Computed values

- WMoS2Se2 (Pm), -3% biaxial strain in the (001) plane: SevenNet-l3i5+D3(BJ) (machine-learned potential) strain energy Es 25.68 meV per atom, mean in-plane normal stress in the tension-positive convention -7.927 GPa
- LaWAs3 (R-3c): DFT-PBE (remark: doubtful) average DOS within approximately ±0.2 eV of the Fermi level 0.445 states/eV per atom
- rock-salt PbTe (Fm-3m): optB88-vdW Hill-averaged shear modulus GH 24.29 GPa, Young's modulus E in the Hill approximation 61.02 GPa, single-crystal elastic constant C11 114.5 GPa, single-crystal elastic constant C12 5.20 GPa, single-crystal elastic constant C44 13.12 GPa; vs experimental value: shear modulus 22.6 GPa, Young's modulus 58 GPa, C11 108 GPa (303.2 K, measured by Houston et al.), C12 7.64 GPa (single crystal, 303.2 K), C44 13.43 GPa (altaite, 298 K)
- GeSc2Se2Te2 (Imm2), under 1 GPa pressure: DFT-PBE maximum distance from Ge to its first-shell neighbors 3.144 Å, volume change -1.970 %
- MoSO4 (Cmmm): PET-OMat-S (machine-learned potential) (remark: doubtful: it relaxed to a cell whose proportions differ from the given one's by over 8%; without LO-TO splitting) highest-frequency Γ mode without LO–TO splitting 621 cm^-1
- Sr5Bi3 (P6_3/mcm), uniaxial strain ε = +1.5% along [11-20]: DFT-PBEsol atomic volume 38 Å3/atom
- lutetium chromite (LuCrO3) (Pnma): PBE+U maximum atom-resolved spin moment 2.870 Bohr magnetons; vs experimental value: ordered moment 2.51 μB (for Cr, 4.2 K)
- Cd2AsI, 2D slab: DFT-PBE (remark: doubtful) E_vac − E_CBM 3.9 eV